Simulation summary

Crystal; Space group; Case; lab value; Method; Mean atomic volume [Å3/atom]
Rb; Im-3m; -; volume 88.14 Å³/atom (77 K, diffraction); PBE+D3(BJ); 86
hexagonal TiCo6Ge3Si3; P-6m2; -; -; DFT-r2SCAN; 12
wurtzite AlN; P6_3mc; ε_biax = +2.4% in the (0001) plane; unstrained AlN (P63mc): volume 10.43 Å³/atom (diffraction); PBE+D4; 11
trigonal Mg3SeTe2; P3m1; -; -; PET-OMAD-S (machine-learned potential); 31
spinel ZnIn2O4; -; -; -; DFT-PBE; 13
Mg3Zn4O7; R3m; R3m order with 29% unlike pairs; -; rigid-ion Morse (force field); 12
HfSnS4; Cmmm; +1% biaxial strain in the (001) plane; -; PET-OMat-S (machine-learned potential); 24
monoclinic Ti5HfCN5; Cm; -; -; GFN1-xTB (tight binding); 9
orthorhombic GeSi2O6; C222; +1.5% axial strain in the [010] direction; -; rigid-ion Morse (force field); 15
rhombohedral TiYAl2O6; R32; -; -; MACE-MPA-0 (machine-learned potential); 10
LiCo3O6; C2/m; -2% biaxial strain in the (001) plane; -; vdW-DF-C09; 9
hexagonal NbSnS4; P-6m2; -; -; optB88-vdW; 21
monoclinic NaVAs2O7; C2; -; -; PBE+U; 13
hexagonal MoRu; P-6m2; ε_biax = +1.6% in the (0001) plane; -; DFT (LDA); 14
orthorhombic ZrMoIr2Si2; Pmc2_1; -; -; DFT-r2SCAN; 15
Al2PSb; P3m1; -; -; PET-OMAD-S (machine-learned potential); 24
Ti5Al2C3; R-3m; -; -; MACE-MPA-0 (machine-learned potential); 13
chalcopyrite MgSiN2; -; +1.6% axial strain in the [001] direction; -; DFT-PBE; 11
orthorhombic ordered Hf0.5Zr2.5Ti2Si3; Amm2; -; -; DFT-PBE; 17
Pb2NbSnO6; P4/mmm; at 2.5 GPa; -; MACE-MPA-0 (machine-learned potential); 14
rock-salt TiN; -; -; volume 9.51 Å³/atom (diffraction); DFT-r2SCAN; 10
Cd2Ta2O7; Fd-3m; +3% biaxial strain in the (001) plane; unstrained Cd2Ta2O7 (Fd-3m): volume 12.71 Å³/atom (diffraction); DFT-PBE; 14
tetragonal SnMgSe2; P4mm; at p = 4 GPa; -; rev-vdW-DF2; 23
monoclinic PtNi2; P2_1/m; ferromagnetic; -; DFT-PBE; 13
orthorhombic Sr2Zn3O5; Immm; at p = 4 GPa; -; PET-OMat-S (machine-learned potential); 13
rhombohedral ordered Cd0.5Zn0.5Se; R3m; -; -; Stillinger-Weber (force field); 25
trigonal AlBN2; P3m1; -; -; rVV10; 11
β-NiAl; -; ε_biax = -0.75% in the (111) plane; unstrained NiAl (Pm-3m): volume 11.96 Å³/atom (diffraction); PET-MAD-S 1.6 (machine-learned potential); 12
orthorhombic BaAuFeAs2; F222; -; -; DFT-PBE; 23
orthorhombic IrPt7; Cmmm; -; -; DFT-PBEsol; 15
In5Cl9; R-3c; at 1.5 GPa; In5Cl9 (R-3c) at ambient pressure: volume 28.01 Å³/atom (diffraction); DFT-PBEsol; 25
In3P2As; C222; +1.5% uniaxial strain along [010]; -; PET-MAD-S 1.6 (machine-learned potential); 27